* Fe4Pd4Ni5 (#87): BEEF-vdW net magnetic moment μ 1.24 Bohr magnetons per atom
* ScFeGe (I4/mmm), spins alternating (100) planes: AM05 net magnetic moment μ 0.00 Bohr magnetons per atom
* Cs2MnCl5Br (I4mm), spins parallel: BLYP net magnetic moment μ 0.33 Bohr magnetons per atom
* NpPd2Si2 (#139), biaxial ε∥ = +2.4%, (110) plane: r2SCAN-L (remark: not the ground state) net magnetic moment μ 0.77 Bohr magnetons per atom
* HfVS2Se2 (#164): DFT-LDA net magnetic moment μ 0.10 Bohr magnetons per atom
* Ag7Ni2Sn3 (P3m1): r²SCAN net magnetic moment μ 0.03 Bohr magnetons per atom
* NpAsS (#129): WC net magnetic moment μ 1.19 Bohr magnetons per atom
* Ti2Fe2Rh2SiAl (P-4m2), on the lattice of Ti2Fe2Rh2GaAl: BEEF-vdW net magnetic moment μ 0.12 Bohr magnetons per atom
* Ru2Co11NiZn2 (#139), biaxial ε∥ = +2%, (001) plane: SOGGA11 net magnetic moment μ 0.70 Bohr magnetons per atom
* MnNi5Ga4 (#123), under 10 GPa: GGA-PBEsol net magnetic moment μ 0.40 Bohr magnetons per atom
* LiCrO2 (C2/m), +0.75% biaxial strain in the (001) plane: GGA-PBEsol net magnetic moment μ 0.00 Bohr magnetons per atom
* Mn2NiMoO6 (#146): LDA+U net magnetic moment μ 0.95 Bohr magnetons per atom
* ZrAl3-type MnPd3, biaxial ε∥ = -1%, (100) plane: GGA-PBEsol net magnetic moment μ 1.13 Bohr magnetons per atom
* Ru3Co2Ag5 (#166): r²SCAN net magnetic moment μ 0.93 Bohr magnetons per atom
* Co2PdPt4 (#107), fixed Co2PdNi4 cell: r²SCAN net magnetic moment μ 0.69 Bohr magnetons per atom
* TiMnTe4 (#12), under 8 GPa: MS1 net magnetic moment μ 0.54 Bohr magnetons per atom
* L10 RhMn: PBEsol+SOC net magnetic moment μ 0.00 Bohr magnetons per atom
* Mg2MnSe3 (Imm2), spins up-up-down: MS-PBEl net magnetic moment μ 0.28 Bohr magnetons per atom
* Cr2Cu3Ge (#194): r²SCAN (remark: not the ground state) net magnetic moment μ 1.36 Bohr magnetons per atom
* Co7Pt (Fm-3m): PBEsol+SOC net magnetic moment μ 1.48 Bohr magnetons per atom
* Ni3Fe (I4/mmm), on the lattice of Ni3Sn: r²SCAN net magnetic moment μ 1.35 Bohr magnetons per atom [experimental value: unstrained Ni3Fe (Pm-3m): saturation moment per atom 1.183 μB (magnetic induction)]
* CoNi7B4 (Cmm2): GGA-PBEsol net magnetic moment μ 0.06 Bohr magnetons per atom
* CuC4N6 (#136), fixed MnC4N6 cell: DD-RSH-CAM net magnetic moment μ 0.09 Bohr magnetons per atom
* L12 Mn3Ge (Pm-3m): WC net magnetic moment μ 1.75 Bohr magnetons per atom [experimental value: Mn3Ge (D0_22, I4/mmm): saturation moment per atom 0.23 μB (298 K, composition Mn3.4Ge)]
* Ni2Mo3O8 (#186), -1% strain applied along the [0001] axis: SOGGA (remark: doubtful: a label or description may not fit the structure that was computed) net magnetic moment μ 0.30 Bohr magnetons per atom
* Ta3NbFe4Co4Ga4 (#215), under 6 GPa: r2SCAN-L net magnetic moment μ 0.25 Bohr magnetons per atom
* K6Fe2O5 (#8), +1.6% strain applied along the [001] axis: mTASK net magnetic moment μ 0.00 Bohr magnetons per atom
* PtNi3O6 (#146): r²SCAN (remark: not the ground state) net magnetic moment μ 0.40 Bohr magnetons per atom
* YMn2PbSi (#107), fixed YMn2GeSi cell: r²SCAN net magnetic moment μ 0.83 Bohr magnetons per atom
* Ir2Co (#12): BEEF-vdW net magnetic moment μ 0.67 Bohr magnetons per atom
* Sr2CrTaO6 (#127), ferromagnetic order: TASK net magnetic moment μ 0.30 Bohr magnetons per atom
* CoInPd4 (Pm): GGA-PBEsol net magnetic moment μ 0.39 Bohr magnetons per atom